* InGa2P2Sb [Imm2], -0.75% uniaxial strain along [010]: PBEsol+D3(BJ) (remark: doubtful: the gap is so narrow that the bands may be crossed or inverted) calculated band gap 0.09 eV
* SnTe [P42/mmc], on the lattice of PtTe: HSE06 calculated band gap 0.00 eV; vs experiment: unstrained SnTe (Fm-3m): band gap = 0.2 eV
* hexagonal ZrTiC [P-62m]: SCAN+rVV10 calculated band gap 0.00 eV
* rhombohedral CdLaLuSiO6 [R3]: r²SCAN calculated band gap 4.05 eV
* tetragonal ordered MgS0.5Te0.5 [I-42d]: evGW0@r2SCAN calculated band gap 4.26 eV
* B19 WIr, +0.75% equibiaxial strain in (100): r²SCAN calculated band gap 0.00 eV
* monoclinic ordered YSn0.75Ge0.25 [Cm]: HSE06 calculated band gap 0.00 eV
* W3MoS7O [Pm]: MN15 calculated band gap 2.53 eV
* monoclinic MgZnPoTe [Cc]: HSE06 calculated band gap 1.87 eV
* ZnInAlS4 [I-4], -1.5% biaxial strain in the (100) plane: r²SCAN calculated band gap 2.66 eV
* tetragonal ordered Cs0.5Na0.5LiTe [P4mm]: HSEsol calculated band gap 2.52 eV
* monoclinic ordered In2S0.5Se0.5 [C2/m], -1% equibiaxial strain in (001): PBEsol calculated band gap 0.00 eV